Calculated properties

Calculations on Tl2Np3TeO12 (space group P-1, triclinic) with r2SCAN+U yield a μ_0M of 0.10 T.
Calculations on Cu2F3 (space group P-1, triclinic) with r2SCAN+U yield a μ_0M of 0.19 T.
Calculations on Sr2SnMoO6 (space group P21/c, monoclinic) with r2SCAN yield a μ_0M of 0.18 T.
With r2SCAN, we obtain for CsTlNpF6 (space group P312, trigonal) a μ_0M of 0.15 T.
With r2SCAN+U, we obtain for Na6MnF12 (space group P-1, triclinic) a μ_0M of 0.047 T.
Calculations on NpNBr (space group P4/nmm, tetragonal) with r2SCAN+rVV10 yield a μ_0M of 0.58 T and a degree of spin polarisation at the Fermi energy of 100 %.
Calculations on Ti2O2F3 (space group Cc, monoclinic) with r2SCAN+U yield a μ_0M of 0.14 T.
Experiment gives PuSb (Fm-3m) a saturation moment per atom of 0.335 μB (magnetization along the easy [100] axis). Calculations on PuSb (space group P4/mmm, tetragonal) with r2SCAN+rVV10 yield a μ_0M of 1.25 T and a degree of spin polarisation at the Fermi energy of 89 %.
Calculations on Na2CePuSe4 (space group P2/m, monoclinic) with r2SCAN+rVV10 yield a μ_0M of 0.33 T.
Calculations on BiCu2NpO2S2 (space group P4mm, tetragonal) with r2SCAN yield a μ_0M of 0.36 T.
Calculations on Fe5O8 (space group C2/m, monoclinic) with r2SCAN yield a μ_0M of 0.17 T.
With r2SCAN+rVV10, we obtain for Rb2AcUSe4 (space group P2/m) a μ_0M of 0.13 T.
Calculations on PuHCl3 (space group P-1, triclinic) with r2SCAN+rVV10 yield a μ_0M of 0.50 T.
Calculations on Cs2KRhOF5 (space group I4mm, tetragonal) with r2SCAN yield a μ_0M of 0.063 T.
With r2SCAN, we obtain for Na6CuF12 (space group R-3, rhombohedral) a μ_0M of 0.24 T.
With r2SCAN+rVV10, we obtain for Cs3NpPu2Se6 (space group C2/m, monoclinic) a μ_0M of 0.40 T.
Calculations on LaCeCu2O2S2 (space group P4mm, tetragonal) with r2SCAN yield a μ_0M of 0.087 T.
With r2SCAN+U, we obtain for Cu2MnTi3(PO4)6 (space group P1) a μ_0M of 0.026 T and a degree of spin polarisation at the Fermi energy of -95 %.
With r2SCAN, we obtain for BaVS3 (space group Cc, monoclinic) a μ_0M of 0.098 T.
With r2SCAN+U, we obtain for Li2Cr2PaO7 (space group Cm, monoclinic) a μ_0M of 0.44 T.
With r2SCAN+U, we obtain for CaNi2(O2)(PO4)2 (space group Fddd, orthorhombic) a μ_0M of 0.14 T and a degree of spin polarisation at the Fermi energy of 100 %.
In the lab, LaCo5 (P6/mmm) shows a saturation magnetisation of 0.91 T (CaCu5 type, 298 K). With r2SCAN, we obtain for CaCu5-type LaCo5 (space group P6/mmm) a μ_0M of 1.04 T and a degree of spin polarisation at the Fermi energy of -60 %.
With r2SCAN+rVV10, we obtain for Rb2HgUCl6 (space group P21/m) a μ_0M of 0.069 T.
With r2SCAN, we obtain for K3CeCd2O6 (space group C2/m, monoclinic) a μ_0M of 0.062 T.